Simulation summary

| Crystal | Symmetry | Case | Functional | Remark | Result | measured |
|---|---|---|---|---|---|---|
| khatyrkite (CuAl2) | - | (100) plane strained biaxially by +1.2% | GGA-PBEsol | - | average DOS within approximately ±0.2 eV of the Fermi level 0.348 states/eV per atom; strain energy 2.638 meV per atom; direction-averaged in-plane stress σ_ip (positive for tension) 2.330 GPa | - |
| C2H2Cl4 | P21/c | under 1.5 GPa | SevenNet-l3i5+D3(BJ) (machine-learned potential) | without LO-TO splitting | highest Γ-point phonon frequency 3136 1/cm | - |
| ferroelectric orthorhombic ZrO2 | - | shear strain of +4.5% between the [010] and [100] directions | r2SCAN meta-GGA | - | theoretical smallest valence-to-conduction band gap at the same k-point 4.482 eV | unstrained ZrO2 (monoclinic, P21/c): smallest direct gap 5.3 eV (electron energy loss spectroscopy) |
| AuRuMn2Sb2 | P-4m2 | uniaxially strained by +1% along [110] | rMS-RPBEl | - | average DOS within approximately ±0.2 eV of the Fermi level 0.586 states/eV per atom; spin polarisation in the vicinity of the Fermi level 17.10 %; largest local spin magnetic moment μ_spin 3.966 Bohr magnetons; strain energy 0.418 meV per atom; σ (uniaxial, tension positive) 0.740 GPa | - |